## GeNiS$_{7}$Sm$_{3}$ (space group No. 173)
DFT (PBE) results
energy of formation: -1.70 eV/atom

## CGeSi$_{2}$ (space group No. 156)
r2SCAN meta-GGA results
remark: doubtful: it includes the strain energy of another functional's geometry
energy of formation: 0.33 eV/atom

## MoP$_{3}$TaW (space group No. 8), -3% biaxial strain in the (100) plane, other dimensions held
DFT (PBE) results
mean distance to the nearest neighbour: 2.409 Å
shortest distance from P to its first shell of neighbours: 2.391 Å
longest distance from P to its first shell of neighbours: 2.493 Å

## S$_{2}$Ti, atomically thin sheet
r2SCAN+SOC results
calculated smallest direct gap: 0.609 eV

## PbSb (space group No. 225)
DFT (PBE) results
remark: doubtful: the k-mesh, or the interpolation on it, may be too coarse
density of states within about 0.2 eV of the Fermi level: 0.733 states/eV per atom
mean Fermi velocity: 11.28 10⁵ m/s

## CoPd3Ge2Si2 (space group Pm), at 6 GPa
optB88-vdW results
density of states within about 0.2 eV of the Fermi level: 0.300 states/eV per atom

## InMo$_{3}$Te$_{3}$ (space group No. 176), +1% uniaxial strain along [11-20]
PET-OMAD-S (machine-learned potential) results
lowest optical phonon at the zone centre (negative if imaginary): 34.98 cm⁻¹

## Cs$_{2}$F$_{6}$Si (space group No. 225)
DFT (PBE) results
density: 3.640 g/cm³
mean distance to the nearest neighbour: 2.064 Å
lattice constant a: 9.063 Å
mean distance from the Si site to its 6 nearest neighbours: 1.725 Å
expt.: a = 8.919 Å (298 K, powder X-ray diffractometer)

## Al$_{4}$AsO$_{3}$P (space group No. 187)
MACE-MPA-0 (machine-learned potential) results
lowest optical phonon at the zone centre (negative if imaginary): -321.7 cm⁻¹

## AlFe$_{3}$In$_{2}$O$_{9}$ (space group No. 63)
PBE+U results
energy of formation: -2.03 eV/atom

## CdGeS$_{3}$ (space group No. 160)
rev-vdW-DF2 results
remark: doubtful: it relaxed to a cell whose proportions differ from the given one's by over 8%
volume: 20.0 Å³/atom

## Al$_{3}$IrW (space group No. 107)
rev-vdW-DF2 results
calculated band gap: 0.00 eV

## CuAu-ordered Ga$_{0.5}$Al$_{0.5}$N, +3% uniaxial strain along [001], other dimensions held
DFT (PBE) results
energy relative to the unstrained cell: 7.988 meV/atom
uniaxial stress, positive in tension: 7.747 GPa

## Co$_{2}$CuMo (space group No. 123)
DFT (PBEsol) results
density of states within about 0.2 eV of the Fermi level: 1.123 states/eV per atom
mean Fermi velocity: 2.584 10⁵ m/s

## ordered In$_{0.5}$Ga$_{0.5}$N (space group No. 156), +1.5% biaxial strain in the (10-10) plane, other dimensions held
DFT (PBE) results
energy relative to the unstrained cell: 6.086 meV/atom
mean in-plane stress, positive in tension: 4.711 GPa

## ordered Cd$_{0.5}$Zn$_{0.5}$Te (space group No. 25)
DFT (PBE) results
mean electron mass: 0.06 m_e

## CoCuIrTa (space group No. 47)
DFT (PBE) results
density: 15.18 g/cm³
mean distance to the nearest neighbour: 2.623 Å
lattice constant a: 3.559 Å
lattice constant b: 3.853 Å
lattice constant c: 3.955 Å
mean distance from the Cu site to its 12 nearest neighbours: 2.681 Å

## La2Mn2O7 (space group Cmc21)
PBE+U results
volume: 12.3 Å³/atom

## HfO$_{6}$Pb$_{2}$Zr (space group No. 25), +1% biaxial strain in the (001) plane
DFT (PBEsol) results
energy relative to the unstrained cell: 2.013 meV/atom
mean in-plane stress, positive in tension: 2.514 GPa

## B2 AgMg, at 4 GPa
SCAN results
volume: 16.7 Å³/atom
expt.: AgMg (Pm-3m) at ambient pressure: volume = 18.16 Å³/atom (diffraction)

## CNNbZr (space group No. 160), on the lattice of HfZrCN
DFT (PBEsol) results
density of states within about 0.2 eV of the Fermi level: 0.347 states/eV per atom
mean Fermi velocity: 6.383 10⁵ m/s

## ZnBi2PbO6 (space group R3)
MACE-MPA-0 (machine-learned potential) results
elastic constant C44: 22.06 GPa
Poisson's ratio (Hill average): 0.378
longitudinal speed of sound in a polycrystal: 3.462 km/s
transverse speed of sound in a polycrystal: 1.534 km/s
elastic Debye temperature: 210.5 K

## O$_{2}$Si (space group No. 122), at 8 GPa
rigid-ion Morse (force field) results
remark: doubtful: it includes the strain energy of another functional's geometry
enthalpy relative to the Ibam structure: -467.3 meV/atom

## A-site-ordered BaLaMn$_{2}$O$_{6}$, spins alternating (001) planes
DFT-LDA results
remark: doubtful: it includes the strain energy of another functional's geometry
energy relative to the ferromagnetic start: -37.51 meV per Mn atom

## Ni4TiSiO8 (space group F-43m), +0.8% uniaxial strain along [001]
DFT (PBEsol) results
volume: 9.7 Å³/atom

## MoO$_{9}$S$_{2}$ (space group No. 123)
DFT (PBEsol) results
remark: without LO-TO splitting
top optical phonon: 849 cm-1

## CoRuSi$_{4}$ (space group No. 166)
vdW-DF-cx results
density of states within about 0.2 eV of the Fermi level: 0.353 states/eV per atom

## Ag$_{3}$Bi (space group No. 221)
optB88-vdW results
remark: doubtful: differences from other cells or methods may come from unequal k-meshes, smearings or other settings; without LO-TO splitting
top optical phonon: 127 cm-1

## PdRuSi$_{4}$Ti$_{2}$ (space group No. 6), at 3 GPa
r2SCAN meta-GGA results
volume: 14.1 Å³/atom

## YPdCd (space group F-43m)
DFT-LDA results
remark: doubtful
density of states within about 0.2 eV of the Fermi level: 0.560 states/eV per atom

## alpha-BiFeO$_{3}$, at 2.5 GPa
DFT (PBEsol) results
lowest optical phonon at the zone centre (negative if imaginary): 94.81 cm⁻¹

## WMoSSe3 (space group P3m1)
GFN1-xTB (tight binding) results
volume: 18.8 Å³/atom